| Formula | Space group | Case | Functional | Average volume per atom [A^3/atom] | observed |
|---|---|---|---|---|---|
| MnPt2 | I41/amd | - | r2SCAN meta-GGA | 14.9 | - |
| Mg17Mn3V5O25 | Cm | - | r2SCAN+U | 9.7 | - |
| BiCrO3 | C2/c | - | r2SCAN+U | 11.9 | volume = 11.79 Å³/atom (130 K, diffraction) |
| Ti2MoN4 | C2/m | - | r2SCAN meta-GGA | 9.9 | - |
| Au5SbS4 | P21 | - | r2SCAN+rVV10 | 23.4 | - |
| Ta12CrAl5C6 | P-62m | - | r2SCAN meta-GGA | 14.3 | - |
| Zn3Fe2GeS8 | P-421c | - | r2SCAN meta-GGA | 20.6 | - |
| La3NbS5 | Amm2 | - | r2SCAN+rVV10 | 22.8 | - |
| CrNbO5 | P-1 | - | r2SCAN+U+rVV10 | 12.7 | - |
| ordered BiSb1.5P1.5 | C2/c | - | r2SCAN+rVV10 | 28.4 | - |
| Tc7SiO24 | Pm-3m | - | r2SCAN meta-GGA | 12.7 | - |
| AlRhZrO5 | Pbca | - | r2SCAN meta-GGA | 10.2 | - |
| rock-salt MgSe | Fm-3m | - | r2SCAN+rVV10 | 20.3 | - |
| CaRuInGe2 | P21/m | no spin | r2SCAN meta-GGA | 20.8 | - |
| Mn2Au3Sb3 | P4/mmm | - | r2SCAN+rVV10 | 20.6 | - |
| Mg2MnAl3 | Pmna | - | r2SCAN meta-GGA | 17.3 | - |
| BaCaPd2O5 | Cmc21 | - | r2SCAN meta-GGA | 13.7 | - |
| Hf2Co2Al | P4/mbm | - | r2SCAN meta-GGA | 16.0 | - |
| Ti5Fe6Ga | Cmmm | - | r2SCAN meta-GGA | 12.4 | - |
| Cr3Ni3Pd | P4/mmm | - | r2SCAN meta-GGA | 12.4 | - |
| In3Te4Br | Cc | - | r2SCAN+rVV10 | 36.3 | - |
| Li4O | Pmmn | - | r2SCAN meta-GGA | 13.6 | - |
| AgNbS2 | P21/m | no spin | r2SCAN+rVV10 | 19.3 | - |
| CsBiMoSe5 | P1 | - | r2SCAN meta-GGA | 33.1 | - |
| Ca3LaAlAs4 | P-43n | - | r2SCAN meta-GGA | 26.3 | - |
| LiBe4N3 | P3m1 | - | r2SCAN meta-GGA | 7.3 | - |
| Ta4B3 | Cmcm | no spin | r2SCAN meta-GGA | 12.3 | - |
| Pt8Si3 | Pm-3m | - | r2SCAN meta-GGA | 15.9 | - |
| CsCe(BO3)(CO3) | Cc | - | r2SCAN+rVV10 | 15.2 | - |
| Ba3RuP3 | P-1 | - | r2SCAN meta-GGA | 27.7 | - |
| Co3Ni | Fm-3m | - | r2SCAN meta-GGA | 10.9 | - |
| ScHf2N | P2/m | - | r2SCAN meta-GGA | 16.9 | - |